Calculated properties

crystal & symmetry & case & experimental value & functional & remark & result \\
\hline
orthorhombic Ti4TaNbMoAl9 & Pmmm & - & - & DFT (PBE) & doubtful: it includes the strain energy of another functional's geometry & formation energy -0.3 eV/atom \\
TaMo4 & - & film, in (0001) orientation,, film thickness ~14 Å, {111}-oriented with respect to the parent cubic axes, Re in place of the outermost Mo & - & DFT (PBEsol) & - & work function 4.6 eV \\
orthorhombic La3Sc & Imm2 & (100) surface plane, 9.0 Å slab & - & optB88-vdW & doubtful: it includes the strain energy of another functional's geometry & surface energy 0.9 J/m2 \\
monoclinic Cd2Zn2S3Se & Pm & neutral S vacancy (site 1 of 3), 32-atom simulation cell, with respect to the elemental phases & - & DFT (PBEsol) & - & formation energy 2.1 eV \\
trigonal VNbN2 & P3m1 & (11-20) surface plane, 7.8 Å slab & - & DFT (PBE) & - & surface energy 1.3 J/m2 \\
tetragonal K2PdCl4 & P4/mmm & neutral Cl vacancy, biaxially strained by +0.75% in the (001) plane, supercell of 28 atoms, pure-element chemical potentials & - & PET-OMat-S (machine-learned potential) & - & formation energy 2.6 eV \\
trigonal SrMg2N2 & P-3m1 & - & - & DFT (PBE) & - & volume 15 Å³/atom \\
monoclinic Y2GeI2 & C2/m & - & - & PBE+D3(BJ) & - & shear modulus (Hill average) 16.86 GPa; Young's modulus (Hill average) 41.77 GPa; Poisson's ratio (Hill average) 0.239 \\
monoclinic TiSiO4 & P2 & Sb on the Ti site (site 2 of 2), site fraction 1/6 & - & MACE-MPA-0 (machine-learned potential) & - & substitution energy 6.2 eV \\
tetragonal LiFeAs & P4/nmm & - & - & DFT (PBEsol) & doubtful & density of states within about 0.2 eV of the Fermi level 0.629 states/eV per atom \\
rock-salt SnTe & - & (001) surface plane, 18.9 Å slab & - & LAK & doubtful: it includes the strain energy of another functional's geometry & surface energy 0.1 J/m2 \\
cubic Ba2ZrTaO6 & Fm-3m & - & - & DFT (PBEsol) & - & volume 14 Å³/atom \\
Ta2Nb2C3 & R3m & - & - & WC & - & density of states within about 0.4 eV of the Fermi level 0.382 states/eV per atom \\
orthorhombic SiSn & Imm2 & (010) surface plane, H-passivated thin film, t = 11.1 Å & - & DFT (PBE) & - & surface energy relative to the bulk and H2 molecules 0.227 J/m² \\
trigonal Mg2CdO3 & P-3m1 & (10-10) surface plane, 8.1 Å slab & - & PBE+D3 & - & work function 3.7 eV \\
tetragonal FeSn2 & I4/mcm & (101) surface plane, 6.1 Å slab & - & DFT-LDA & not the ground state & calculated band gap 0.0 eV \\
SrCaF4 & P4/mmm & - & - & PET-MAD-S 1.6+D3(BJ) (machine-learned potential) & - & formation energy -4.3 eV/atom \\
B1 BaSe & - & (001) surface plane, 13.1 Å slab & BaSe (cubic, Fm-3m): ionisation energy = 4.7 eV (298 K, photoelectric threshold) & PBEsol+SOC & - & ionization potential 4.1 eV \\
HfTi2 & C2/m & (100) surface, 21.2 Å film & - & DFT (PBE) & - & surface energy 2.1 J/m2 \\
orthorhombic SnSiO4 & C2221 & - & - & DFT (PBEsol) & - & density 3.592 g/cm³; mean distance to the nearest neighbour 1.688 Å; lattice constant b 7.233 Å; lattice constant c 7.475 Å; mean distance from Sn to its 4 nearest neighbours 1.945 Å \\
MgCd4Se5 & I-4m2 & (100) surface, 6.4 Å film & - & DFT (PBEsol) & - & calculated smallest direct gap 1.542 eV \\
monoclinic PdSeO3 & P21/m & - & - & GLLB-SC & - & hole mass (harmonic mean over directions) 2.394 m_e \\
monoclinic Pb4SnSe3Te2 & Cm & Bi on the Te site (site 2 of 2), site fraction 1/6 & - & r2SCAN meta-GGA & doubtful: the moment doesn't fit the electron count, so bands are partly filled on this k-mesh & net spin moment of the cell 0.777 μB; largest spin moment on one atom 0.132 μB \\
L21 MnNi2Si & - & neutral Mn vacancy, 32-atom simulation cell, with respect to the elemental phases & - & DFT (PBEsol) & - & formation energy 0.4 eV \\
Al4N3P & P3m1 & (11-20) surface, 8.2 Å film & - & DFT-LDA & - & electron affinity 3.6 eV \\
monoclinic Ga5As4Sb & Cm & - & - & DFT (PBEsol) & - & elastic Debye temperature 313.0 K \\
rock-salt HfN & - & - & shear modulus = 202 GPa (cubic), Young's modulus = 420 GPa (ceramic, 298 K, stoichiometric, porosity unknown), C11 = 679 GPa (rock salt), C12 = 119 GPa (295 K, neutron scattering), C44 = 150 GPa (295 K, neutron scattering) & WC & - & density of states within about 0.4 eV of the Fermi level 0.299 states/eV per atom; shear modulus (Hill average) 167.2 GPa; Young's modulus (Hill average) 419.7 GPa; elastic constant C11 619.2 GPa; elastic constant C12 119.4 GPa; elastic constant C44 127.0 GPa \\
tetragonal MoFeGa & I4mm & (100) surface plane, 7.1 Å slab & - & revPBE & doubtful & calculated band gap 0.0 eV \\
orthorhombic Ta2TiC3 & Immm & (001) surface plane, 14.0 Å slab & - & DFT-LDA & - & calculated band gap 0.0 eV \\
alpha-CdP2 & - & neutral interstitial Li, P-rich environment, 24 atoms per supercell & - & SCAN & doubtful: it includes the strain energy of another functional's geometry & formation energy 0.3 eV \\
hexagonal TaNb3N4 & P-6m2 & Mo on the Ta site, site fraction 1/4 & - & DFT (PBE) & - & density of states within about 0.4 eV of the Fermi level 0.102 states/eV per atom \\
monoclinic SrCaZn4P4 & C2/m & - & - & PET-OMAD-S (machine-learned potential) & - & volume 19 Å³/atom \\